Simulation summary

Task: estimate the r2SCAN result for cryolite-type Na3AlH6.
Answer: static dielectric constant ε_0 9.1

Q: What does r2SCAN+U and HSE06 give for SrV(AsO4)2 (space group C2/m)?
A: The wavenumber ν̃ of the most intense IR line is 752 1/cm, the integrated molar absorption coefficient of the strongest IR band is 2384 km/mol, the IR intensity summed over all modes is 11537 km/mol and the ω_LO,max is 947 1/cm.

Q: What does r2SCAN give for GeSi2S6 (space group C2/c) (at 600 K)?
A: The median mean free path (MFP) of heat-conducting phonons is 20 nm, the median velocity of the phonons responsible for heat conduction is 2.5 km s⁻¹ and the median phonon lifetime (heat-carrying modes) is 6.4 ps.

Q: What does r2SCAN give for aragonite CaCO3 (remark: without LO-TO splitting)?
A: The maximum zone-center phonon frequency (no LO-TO splitting) is 1590 1/cm.
Experiment gives it a highest zone-centre phonon of 1575 cm⁻¹ (298 K, Raman spectroscopy).